DFT results

crystal; symmetry; case; experimental value; method; volume [Å³/atom]
cobalt palladium silicide Co3PdSi8; Pmmm; -; -; PBEsol; 13.2
rock-salt potassium fluoride; -; at 10 gigapascals; KF (Fm-3m) at ambient pressure: volume 19.11 Å³/atom (diffraction); PBEsol; 15.5
YZrS2; R-3m; -; -; PBE; 19.4
B1 scandium monosulfide; -; biaxial ε∥ = -1%, (001) plane; unstrained ScS (Fm-3m): volume 17.23 Å³/atom (diffraction); SCAN; 17.4